Task: estimate the LDA result for Pd3Bi2 (P-6m2).
Answer: E_f -0.2 eV atom⁻¹

Q: What does r2SCAN give for ZnBe3Se4 (P-4m2)?
A: The r2SCAN-calculated ε_inf is 5.77.

Task: estimate the HSE06 with spin-orbit coupling where it matters, at 300 K result for B1 Mg2 N3 Zn1 (No. 194).
Answer: HSE06 hole DOS mass 1.95 m₀

Task: estimate the r2SCAN+rVV10 result for B2 Mg3 O2 (No. 166).
Answer: E_f -1.8 eV atom⁻¹

Task: estimate the PBEsol result for Sn5SiO3 (P21).
Answer: E_f -1.1 eV atom⁻¹

Q: What does G0W0@r2SCAN, with spin-orbit coupling where it matters, averaged at 300 K, over all directions give for spinel CdAl2S4 (No. 227)?
A: The direction-averaged hole mass from G0W0 is 0.92 m₀.

Task: estimate the r2SCAN result for the (110) surface of Cu2In2Se3S (C2).
Answer: surface formation energy 0.4 J m⁻²

Q: What does r2SCAN+rVV10 give for the (100) facet of As2 Cs1 In1 Zn1 (No. 12)?
A: The surface formation energy is 0.4 J m⁻².

Task: estimate the Boltzmann equation in r2SCAN result for B1 O8 P1 Zr2 (No. 119) (temperature: 300).
Answer: isotropic average of the lattice thermal conductivity tensor at 300 K (Boltzmann transport, r2SCAN meta-GGA) 16.74 W/mK, minimum over directions of the r2SCAN lattice thermal conductivity (LTC) at 300 K 15.6 W/mK, κ_ph anisotropy ratio (max/min, 300 K, r2SCAN-BTE) 1.23, average phonon linewidth-to-frequency ratio at 300 K from the Boltzmann transport equation with r2SCAN 1.10 % and off-diagonal share of the lattice thermal conductivity at 300 K from r2SCAN Boltzmann transport 3.00 %

Task: estimate the r2SCAN result for Ag1 Ba4 Ca2 Hf8 O24 Y1 (No. 6).
Answer: ρ 7.99 g/cm3, energy relative to the most stable decomposition products 64 meV per atom and atomization energy per atom 6.96 eV atom⁻¹

Task: estimate the r2SCAN+D4 result for Ge1 S1 (No. 63).
Answer: calculated E_gap 0.4 eV
As measured, Ge1 S1 (Pnma) has a band gap of 1.8 eV (300 K).

Task: estimate the r2SCAN result for Mn1 P7 Zn1 (No. 1).
Answer: ρ 3.97 g/cm3, energy relative to the most stable decomposition products 98 meV per atom and atomization energy per atom 3.36 eV atom⁻¹

Task: estimate the HSE06 result for Ag1 Bi1 S2 (No. 15) (temperature: 300).
Answer: κ_L along the highest-κ_L direction (BTE, HSE06, 300 K) 0.80 W/mK, mean phonon thermal conductivity κ_ph at 300 K for isotopically pure material (Boltzmann transport, HSE06) 0.62 W/mK, 4ph share of the total scattering rate of heat-carrying phonons at 300 K (HSE06 phonon BTE) 22.4 %, mean free path above which phonons carry half of the heat at 300 K (Boltzmann transport, HSE06) 13.0 nm, 300 K lattice thermal conductivity (LTC) along a from the Peierls–Boltzmann equation using HSE06 0.67 W/mK and lattice contribution to the thermal conductivity along b at 300 K (Boltzmann transport, HSE06 hybrid functional) 0.54 W/mK
As measured, Ag1 Bi1 S2 (alloy, Fm-3m) has a thermal conductivity of 0.68 W/(m K) (298 K, less the electrons' part).

Q: What does Boltzmann equation in r2SCAN+U give for Ba1 Cu10 O6 (No. 94) (temperature: 300)?
A: The average frequency-normalised phonon broadening at 300 K from r2SCAN+U Boltzmann transport calculations is 4.59 % and the proportion of κ_lat due to intermode phonon tunnelling at 300 K (Boltzmann transport, r²SCAN+U) is 60.07 %.

Task: estimate the r2SCAN result for Nb5MoB12 (Pmmm) (remark: the magnetic order is undecided).
Answer: net magnetization 0.0 μB/atom

Q: What does r2SCAN+U give for O18 Te1 W5 (No. 147)?
A: The net magnetization is 0.0 μB/atom.

Task: estimate the r2SCAN+U result for Ag2 Fe1 Mn3 Ni4 O24 P6 (No. 5) (remark: the magnetic order is undecided).
Answer: maximum atomic magnetic moment μ_max 4.29 Bohr magnetons, J_s 0.24 T and energy of the lowest non-ferromagnetic order relative to the ferromagnetic state -6 meV per magnetic atom

Task: estimate the r2SCAN result for Mg4NiSb (Cmce).
Answer: G 17 GPa and elastic modulus 45 GPa

Task: estimate the Boltzmann equation in r2SCAN+rVV10 result for Ge1 Pt1 S1 (No. 29) (temperature: 300, grain: 20).
Answer: isotropic average of the lattice thermal conductivity tensor at 300 K (Boltzmann transport, r2SCAN meta-GGA) 25.70 W/mK, lattice contribution to the thermal conductivity along the least conducting axis at 300 K, calculated by solving the BTE with the r²SCAN functional 21.95 W/mK, κ_ph anisotropy ratio (max/min, 300 K, r2SCAN-BTE) 1.32, average phonon linewidth-to-frequency ratio at 300 K from the Boltzmann transport equation with r2SCAN 0.26 %, off-diagonal share of the lattice thermal conductivity at 300 K from r2SCAN Boltzmann transport 0.19 % and average κ_lat (r2SCAN+vdW, 300 K, grain size 20 nm) 4.14 W/mK

Q: What does HSE06+D3, of the electrons alone, at long wavelengths give for Mo1 Se2 (No. 160)?
A: The double refraction is 1.115 and the optical refractive index is 3.678.
When Mo1 Se2 (2H, P63/mmc) is measured, the refractive index is 3.26 (at 400 nm, Kramers-Kronig reflectivity). When Mo1 Se2 (layered, uniaxial, P63/mmc) is measured, the size of the birefringence is 1.44 (at 1550 nm, optically negative, spectroscopic ellipsometry).

Task: estimate the HSE06 result for Ga4 Hf3 Te8 (No. 166).
Answer: E_f -0.6 eV atom⁻¹

Q: What does HSE06 give for Os1 Ru1 Si1 Zr1 (No. 129)?
A: The calculated E_gap is 0.8 eV.

Task: estimate the r2SCAN result for Be1 Si1 Zr1 (No. 62).
Answer: ρ 4.96 g/cm3, atomization energy per atom 5.40 eV atom⁻¹ and Fermi-level density of states 0.209 per eV per atom
Experiment gives Be1 Si1 Zr1 (filled NiAs type, P63/mmc) a density of 4.95 g/cm³ (X-ray diffraction).

Q: What does PBEsol give for Li1 N4 Ti4 (No. 139)?
A: The volume is 10 Å³/atom.

Task: estimate the r2SCAN+rVV10 result for B1 Hg1 S1 (No. 166).
Answer: E_f -0.3 eV atom⁻¹

Q: What does r2SCAN+U give for Nb3 O8 V3 (No. 8)?
A: The E_f is -2.4 eV atom⁻¹.

Q: What does r2SCAN+DMFT at 600 K with no U on the anions give for Ca2VO4 (Pbam)?
A: The DMFT absorption onset (α = 5 μm⁻¹) in the insulating state is 3.3 eV, the solar absorptance α_s of a 200 nm thick film (DMFT) is 12 %, the optical absorption coefficient α at λ = 633 nm (DMFT) is 1.7 per μm and the reflectivity at 633 nm (DMFT) is 15 %.

Q: What does r2SCAN+rVV10 give for the (11-20) facet of Ba6 Li1 S6 Sc1 Te4 (No. 147)?
A: The surface formation energy is 0.5 J m⁻².

Task: estimate the r2SCAN+U, under hydrostatic pressure result for rhombohedral BiFeO3 (No. 161).
Answer: hydrostatic bulk modulus 107 GPa

Q: What does r2SCAN give for Ba2 Ge1 P4 (No. 122)?
A: The G is 28 GPa and the elastic modulus is 70 GPa.

Q: What does r2SCAN give for Mn2Cu4Ga9 (P-3m1)?
A: The net magnetization is 0.0 μB/atom.

Q: What does r2SCAN give for C1 F2 Y2 (No. 164)?
A: The incompressibility is 124 GPa.